compound, space group, system, method, remark, V/N [Å³ per atom], experiment
MgAg2SiSe4, I-4, -, LDA, -, 23.8, -
Mg₂SiO₄, I4̄2d, -, AM05, -, 11.0, "Mg2SiO4 (Pnma): volume 10.37 Å³/atom (295 K, diffraction)"
ScCoFeGe2, I-4m2, -0.75% biaxial strain in the (001) plane, HSE06, -, 14.4, -
In₂Al₂PSb₃, Pmm2, -, PBEsol+D3(BJ)+SOC, -, 28.3, -
9R-ZnS, R3m, -, HSE06, -, 20.0, "ZnS (10-layer polytype, P63mc): volume 19.76 Å³/atom (diffraction)"
Ti₃MoIr₂, Cmmm, +1% biaxial strain in the (001) plane, r2SCAN, -, 15.1, -
RbK₂TlI₄, P2/m, -, r2SCAN, -, 45.9, -
CdTe, R3m, -, LDA, -, 33.6, CdTe (F-43m): volume 34.01 Å³/atom (diffraction)
BaLuB2O6, R-3, -, PBEsol, -, 13.7, -
RuAl, R3̄m, -, BEEF-vdW, -, 13.6, RuAl (Pm-3m): volume 13.39 Å³/atom (diffraction)
TiW₂NbSi₄, Pmm2, -, r2SCAN, -, 14.9, -
Sc2TiZnN, P4/mmm, -, PET-OMat-S (machine-learned potential), -, 16.0, -
BSe, R3̄m, +0.8% biaxial strain in the (0001) plane, PET-MAD-S 1.6+D3(BJ) (machine-learned potential), -, 15.8, -
AuAlF6, R-3, -, PBEsol, -, 12.4, -
PdCaF₆, R3̄, -, PBEsol, -, 14.7, volume 14.18 Å³/atom (diffraction)
TiTaC2, P4mm, -, PET-OMAD-S (machine-learned potential), -, 10.4, -
TiW2TaSi4, Pmm2, -, PET-OMat-S (machine-learned potential), -, 15.3, -
BaPt₃Ag₂, P6/mmm, -, PBEsol, -, 19.6, -
CsCl-type CoSi, Pm-3m, +1% uniaxial strain along [001], PET-OMat-S (machine-learned potential), -, 10.8, -
BaNi2Si, R-3m, -, LDA, -, 18.6, -
MoVCu₂Ge₄, P4mm, -, r2SCAN, -, 14.2, -
ilmenite NiTiO₃, R3̄, -1.5% uniaxial strain along [0001], rigid-ion Morse (force field), not the ground state, 10.3, unstrained NiTiO3 (R-3): volume 10.11 Å³/atom (diffraction)
B1 ScN, -, +1.5% biaxial strain in the (110) plane, r2SCAN, -, 11.6, unstrained ScN (Fm-3m): volume 11.46 Å³/atom (diffraction)
Zr₅Ru, Cmmm, -, HSE06, -, 21.3, -
CoAuBi3, P21/m, -, HISS, -, 24.2, -
Mo₂PtCo, Pmm2, -, PET-OMat-S (machine-learned potential), -, 14.2, -
Sc₂Mg, Cmcm, -, HSE06, -, 24.0, -
Rb₆OTe₂, Fm3̄m, -, r²SCAN+D3(BJ)-ATM, -, 36.8, -
GaB₃N₃As, P3m1, -, r2SCAN, -, 9.2, -
SrCaS₄, P2/c, -, SCAN+rVV10, -, 24.5, -
TaNb₃P₃N, Cm, -, r2SCAN, -, 14.6, -
MgZnO₂, P4/mmm, -3% uniaxial strain along [110], LDA, -, 9.1, -